* H6SeSBr2 (space group R3m), -0.5% (0001) biaxial strain: sX-LDA computed minimum vertical band gap 5.134 eV
* RuSb4 (space group C2221): DFT (r2SCAN) computed minimum vertical band gap 0.497 eV
* SrCa3O12 (space group C2): hybrid DFT (HSE06) computed minimum vertical band gap 4.510 eV, median optical transition energy 12.41 eV
* scandium trichloride (ScCl3) (space group Pmmn): HSE06+D3 computed minimum vertical band gap 4.574 eV, median optical transition energy 9.736 eV
* Zn3CdHgSeTe4 (space group Pm): HSEsol computed minimum vertical band gap 0.688 eV
* RbK2Cu3P2 (space group R-3m): PBE0 computed minimum vertical band gap 2.842 eV
* C6H16B2Cl4N2 (space group P-1): PBEsol+D3 computed minimum vertical band gap 6.003 eV
* AuP3O8 (space group C2/m): hybrid DFT (HSE06) computed minimum vertical band gap 5.155 eV, median optical transition energy 14.11 eV
* Pb4Sn3S7 (space group Imm2), -1.5% strain applied along the [100] axis: HSE12 computed minimum vertical band gap 0.306 eV, ΔE vs. the undeformed cell 2.716 meV/atom, longitudinal stress in uniaxial tension (+) or compression (−) -1.657 GPa
* In3VO7 (space group R3m), -2% biaxial strain in the (0001) plane: rVV10 computed minimum vertical band gap 2.592 eV
* hafnium(IV) oxide (HfO2) (space group Pbcn), -1.5% strain applied along the [001] axis: DFT (r2SCAN) computed minimum vertical band gap 5.342 eV; vs measured: unstrained HfO2 (phase not stated): smallest direct gap = 5.9 eV
* Hg3Cd2S5 (space group R3m), same cell size and shape as Pb3Cd2S5: hybrid DFT (HSE06) computed minimum vertical band gap 0.675 eV
* Cd5SeTe4 (space group I-4): GLLB-SC computed minimum vertical band gap 1.399 eV; vs measured: Cd5SeTe4 (alloy, F-43m): band gap = 1.43 eV (photoluminescence)
* high-temperature hexagonal barium aluminum oxide, +2.4% strain along [0001], no Poisson relaxation: MS2 computed minimum vertical band gap 4.439 eV; vs measured: unstrained BaAl2O4 (P63): band gap = 5.8 eV (approximate)
* Te2Se (space group R3m), -1.2% (0001) biaxial strain: PBEsol+D3 computed minimum vertical band gap 0.805 eV
* PbNbNO2 (space group P4/mmm): DFT (r2SCAN) computed minimum vertical band gap 0.374 eV